First-principles data

1. YFe$_{2}$GeSi (space group I4mm, no. 107): r²SCAN+SOC (remark: doubtful: the cells may be in different spin or electronic states, so their differences needn't come from the stated change) maximum spin magnetic moment on a single atom 0.899 μB, largest orbital moment magnitude on any atom 0.015 μB
2. MnCN$_{2}$ (space group R$\bar{3}$m, no. 166): r²SCAN+rVV10 maximum spin magnetic moment on a single atom 4.326 μB
3. RuCoPbO6 (space group P312), at 4 GPa: HSEsol maximum spin magnetic moment on a single atom 1.732 μB
4. CuSiO3 (space group Pmma), +1% biaxial strain in the (001) plane, other dimensions held: HSE06+D3(BJ) (remark: not the ground state) maximum spin magnetic moment on a single atom 0.778 μB, strain energy per atom 1.623 meV atom⁻¹, mean in-plane normal stress in the tension-positive convention 2.281 GPa
5. FeAuF6 (space group R-3), -1.6% biaxial strain in the (10-10) plane: N12-SX maximum spin magnetic moment on a single atom 4.154 μB
6. Ce2O2Se (space group P-3m1): r2SCAN meta-GGA (remark: doubtful: the cell isn't fully relaxed) maximum spin magnetic moment on a single atom 0.948 μB
7. lanthanum iron fluoride LaFeF$_{6}$ (space group Fm$\bar{3}$m, no. 225), under biaxial strain of +1.6% in the (110) plane: SCAN maximum spin magnetic moment on a single atom 4.307 μB
8. orthorhombic GdScO$_{3}$, -3% axial strain along [001] at fixed cross-section: HSE06 hybrid DFT maximum spin magnetic moment on a single atom 6.921 μB, strain energy per atom 10.84 meV atom⁻¹, uniaxial stress (tension positive) -9.318 GPa
9. MnS2 (space group R-3m): r2SCAN meta-GGA maximum spin magnetic moment on a single atom 3.160 μB [observed: MnS2 (pyrite, Pa-3): ordered moment 5 μB (for Mn)]
10. calcium cobalt platinum oxide CaCoPtO$_{6}$ (space group P312, no. 149): r2SCAN meta-GGA (remark: doubtful: two programs disagree under PBEsol) maximum spin magnetic moment on a single atom 0.931 μB
11. monoclinic LiMnO2 (space group C2/m): PBEsol+SOC (remark: not the ground state) maximum spin magnetic moment on a single atom 3.561 μB, largest orbital moment magnitude on any atom 0.003 μB [observed: LiMnO2 (Pmmn): ordered moment 3.69 μB (for Mn, 11 K, neutron powder diffraction)]
12. potassium gadolinium telluride KGdTe$_{2}$ (space group R$\bar{3}$m, no. 166), under uniaxial strain of +0.8% in the [0001] direction: r2SCAN meta-GGA maximum spin magnetic moment on a single atom 7.059 μB, strain energy per atom 0.267 meV atom⁻¹, uniaxial stress (tension positive) 0.295 GPa
13. BaIrF6 (space group R-3m), -0.75% biaxial strain in the (11-20) plane: AM05+SOC maximum spin magnetic moment on a single atom 0.267 μB, largest orbital moment magnitude on any atom 0.433 μB
14. calcium molybdenum oxide CaMo$_{2}$O$_{4}$ (space group I4$_{1}$/amd, no. 141), +3.6% axial strain along [100] at fixed cross-section: AM05 maximum spin magnetic moment on a single atom 1.641 μB
15. MoGaOI4 (space group C2): LC-ωPBE maximum spin magnetic moment on a single atom 0.695 μB
16. ZrCuSiAs-type CeCuOSe (space group P4/nmm), on the lattice of CeCuOTe: r2SCAN meta-GGA maximum spin magnetic moment on a single atom 0.939 μB